Computed values

When Ca-substituted perovskite SrTiO3 (4 Ca on Sr sites per 8 formula units) (single SQS, (001) film under -1% biaxial strain, space group Pm, pseudocubic axes a ≤ b) is calculated with GGA-PBEsol (remark: not checked against measurements; for one orientation of the dopants), the unit-cell edge length a is 3.824 Å, the lattice parameter b is 3.824 Å, the c lattice parameter is 3.890 Å and the V/f.u. is 56.90 Å3.
We ran HSE on wurtzite ZnS (stress-free) and found that its unit-cell edge length a is 3.834 Å and its c-axis lattice constant is 6.279 Å.
We ran GGA-PBEsol on wurtzite ZnO with 8.33% Li and 8.33% In on the cation sublattice (stress-free, Zn40Li4In4O48 SQS supercell, one configuration) (remark: not checked against measurements) and found that its unit-cell edge length a is 3.260 Å and its c-axis lattice constant is 5.196 Å.
When w-Al0.75Sc0.25N:(Hf,C) with Hf substituting 2.08% of cations and C substituting 2.08% of anions (stress-free, Al35Sc12HfCN47 SQS supercell, one configuration) is calculated with LDA (remark: not checked against measurements), the unit-cell edge length a is 3.220 Å and the c-axis lattice constant is 4.929 Å.
When the polar Pca2₁ phase of ZrO2 with 12.5 cat.% V and N on 6.25% of anion sites (stress-free, Zr28V4O60N4 SQS supercell, one configuration) is calculated with r²SCAN (remark: not checked against measurements; the polar phase is strongly distorted; a more distorted form of the stress-free polar phase is lower), the unit-cell edge length a is 5.341 Å, the lattice constant b is 5.042 Å and the c-axis lattice constant is 5.087 Å.
When o-HfO2 (Pca2₁, polar) (film orientation (001), biaxial strain ε = -2%) is calculated with r²SCAN (remark: not checked against measurements), the unit-cell edge length a is 5.142 Å, the lattice constant b is 4.929 Å and the c-axis lattice constant is 5.125 Å.
When layered hexagonal phase of AlN with a scandium cation fraction of 8.33%, constrained to stay flat (epitaxially strained to the (0001) plane of the wurtzite phase at -1% biaxial strain, single Al44Sc4N48 SQS) is calculated with LDA (remark: not checked against measurements), the unit-cell edge length a is 3.094 Å and the c-axis lattice constant is 4.410 Å.
When Pd3Pb2As (space group Cmc2_1, orthorhombic) (axis convention c < b < a) is calculated with r²SCAN, the lattice parameter along the a axis is 11.987 Å, the lattice parameter b is 6.899 Å and the c lattice constant is 5.846 Å. Experimentally, it has a = 11.857, b = 6.861, c = 5.808 Å (diffraction, on the paper's own axes).
We ran r²SCAN on polar orthorhombic (Pca21) ZrO2 with Mg on 3.12% of the cation sites and compensating vacancies on 1.56% of the O sites ((001) film at +2% biaxial strain, one quasi-random Zr31MgO63 cell) (remark: not checked against measurements) and found that its unit-cell edge length a is 5.383 Å, its lattice constant b is 5.171 Å and its c-axis lattice constant is 5.054 Å.
We ran LDA on wurtzite Al0.75Sc0.25N with Zn on 2.08% of the cation sites and Zr on 2.08% of the cation sites (stress-free, one quasi-random Al34Sc12ZrZnN48 cell) (remark: not checked against measurements) and found that its unit-cell edge length a is 3.214 Å and its c-axis lattice constant is 4.957 Å.
When layered hexagonal phase of ZnO with a strontium cation fraction of 25%, constrained to stay flat (stress-free, Zn36Sr12O48 SQS supercell, one configuration) is calculated with r2SCAN+rVV10 (remark: not checked against measurements), the unit-cell edge length a is 3.571 Å and the c-axis lattice constant is 4.761 Å.
We ran r2SCAN+rVV10 on the (10-10) 180° domain wall in wurtzite Al0.750In0.250N (IDB* boundary (zigzag), random-alloy model with 216 sites, one configuration only) and found that its a-axis lattice constant of the single-domain state is 3.207 Å and its c_single-domain is 5.162 Å.
We ran r²SCAN on wurtzite AlN with 12.5% Be and 12.5% Sn on the cation sublattice (stress-free, Al36Be6Sn6N48 SQS supercell, one configuration) (remark: not checked against measurements) and found that its unit-cell edge length a is 3.130 Å and its c-axis lattice constant is 5.011 Å.
We ran GGA-PBEsol on Ba-substituted perovskite SrZrO3 (2 Ba on Sr sites per 8 formula units) (single SQS, zero stress, space group P21/m, pseudocubic axes a ≤ b ≤ c) (remark: not checked against measurements) and found that its unit-cell edge length a is 4.105 Å, its lattice parameter b is 4.111 Å, its c lattice parameter is 4.125 Å, its V/f.u. is 69.61 Å3, its mean bridging-anion bond angle between neighbouring octahedra is 158.4 degrees and its maximum deviation of the cell angles from 90° is 0.2 degrees.
When layered hexagonal phase of GaN with a lanthanum cation fraction of 8.33%, constrained to stay flat (epitaxially strained to the (0001) plane of the wurtzite phase at +3% biaxial strain, single Ga44La4N48 SQS) is calculated with r²SCAN (remark: not checked against measurements), the unit-cell edge length a is 3.354 Å and the c-axis lattice constant is 4.957 Å.
We ran r²SCAN on rock salt AlN with Zr on 12.5% of the cation sites and compensating vacancies on 4.17% of the cation sites (stress-free, one quasi-random Al40Zr6N48 cell) (remark: not checked against measurements) and found that its unit-cell edge length a is 4.142 Å.